Computed values

Formula, Space group, System, Method, Theoretical band-gap energy [eV], experiment
MgZn3O4, Cm, +5.4% shear strain between [010] and [100], LDA, 1.16, "MgZn3O4 (alloy, P63mc): band gap = 3.83 eV (film, optical absorption)"